WNiSrBaO6 (space group F-43m) / LDA / largest spin moment on one atom: 1.576 μB
Cd2Mn3Te5 (space group R3m), (11-20) surface, 4.5 Å film / PBEsol (remark: not the ground state) / largest spin moment on one atom: 4.273 μB
FeCo(100) slab (space group Cmmm), 8.4 Å film / PBEsol / largest spin moment on one atom: 2.867 μB
schafarzikite-type NiSb2O4 / LDA (remark: not the ground state) / largest spin moment on one atom: 1.512 μB
VTiHf2O8 (space group Cm) / MS2 / largest spin moment on one atom: 0.951 μB
AlInPSb (space group R3m), neutral In vacancy defect, 28-atom cell / LDA / largest spin moment on one atom: 0.520 μB
In4AlP4As (space group Cm), neutral As interstitial, 30-atom cell / LAK / largest spin moment on one atom: 0.235 μB
Mn3Zn2O8 (space group P6_3mc) / PBE / largest spin moment on one atom: 2.924 μB
MnCd2S3(010) slab (space group Imm2), 18.1 Å film / PBE+U / largest spin moment on one atom: 4.236 μB
rutile manganese(II) fluoride / PBE / largest spin moment on one atom: 4.572 μB; vs observed: ordered moment 5 μB (rutile, for Mn)
MnCd4S5 (space group Cm) / PBEsol / largest spin moment on one atom: 4.186 μB
lacunar spinel GaV4S8(001) slab (space group F-43m), 9.7 Å film / r2SCAN / largest spin moment on one atom: 1.562 μB
WO3 (space group P-421m), neutral O interstitial, 32-atom cell / LDA (remark: doubtful) / largest spin moment on one atom: 1.422 μB
MnKS2(001) slab (space group C2/c), 4.9 Å film / PBE / largest spin moment on one atom: 3.422 μB
NiCoV2Si2 (space group R3m) / PBEsol / largest spin moment on one atom: 0.499 μB
CrInO2Cl2 (space group Pmm2) / LDA / largest spin moment on one atom: 3.086 μB
NaIO2F2 (space group Cmcm), Hg substituting for Na, 1 in 4 / WC / largest spin moment on one atom: 0.373 μB
cobalt(II) titanate (space group R-3) / r2SCAN / largest spin moment on one atom: 2.512 μB; vs observed: ordered moment 3.08 μB (for Co, at 1.5 K, by neutron diffraction, on a powder)
GdScO3 (space group Pnma), (100) surface, 8.7 Å film / PBE / largest spin moment on one atom: 6.802 μB
GeCrTe3, sheet / LDA / largest spin moment on one atom: 2.999 μB
indium nitride, Ge substitutional on N, 1 in 18 / PBE+D3 / largest spin moment on one atom: 0.393 μB
SnNa4O3 (space group P1), neutral Na vacancy defect (site 4 of 4), 32-atom cell / MS2 / largest spin moment on one atom: 0.076 μB
europium monoxide(110) slab (space group Fm-3m), 8.8 Å film / r2SCAN / largest spin moment on one atom: 6.673 μB
Al4InSb5 (space group Cm), neutral Al vacancy defect (site 1 of 4), 30-atom cell / revTPSS / largest spin moment on one atom: 0.097 μB